lithium thiogallate (I-42d) by rev-vdW-DF2 => ΔHf -1.15 eV/atom
beta-Si3N4 (P63/m), +3.38% shear strain between [0001] and [11-20] by r2SCAN+D4 => calculated minimum direct band gap 5.226 eV [observed: unstrained Si3N4 (cubic spinel, Fd-3m): band gap = 4.8 eV (powder, soft X-ray absorption and emission spectroscopy)]
strontium calcium silver antimonide SrCaAgSb (F-43m) by DFT (PBEsol) => Hill shear modulus 25.36 GPa, Hill-averaged Young's modulus 63.26 GPa, elastic stiffness constant C11 79.08 GPa, elastic stiffness constant C12 23.02 GPa, elastic stiffness constant C44 23.72 GPa, VRH Poisson's ratio 0.247
CaAu2AgZn2 (P-3m1), -1% biaxial strain in the (0001) plane by MACE-MPA-0 (machine-learned potential) => atomic volume 19.7 Å³/atom
K3RbSnGeAs4 (P1) by DFT (PBEsol) => ΔHf -0.38 eV/atom
yttrium scandium indium nitride Y2ScInN4 (Cmmm), 2 GPa by DFT (r2SCAN) (remark: doubtful) => direction-averaged optical dielectric constant 8.544, directionally averaged long-wavelength refractive index 2.923
barium strontium manganese oxide Ba2SrMn2O8 (R-3m) by PBEsol+SOC => largest local spin magnetic moment μ_spin 1.563 μ_B, max. abs. orbital moment on a single atom 0.033 μ_B
Ga4Se3S5 (P1) by DFT (PBEsol) (remark: doubtful) => direction-averaged optical dielectric constant 8.621, directionally averaged long-wavelength refractive index 2.936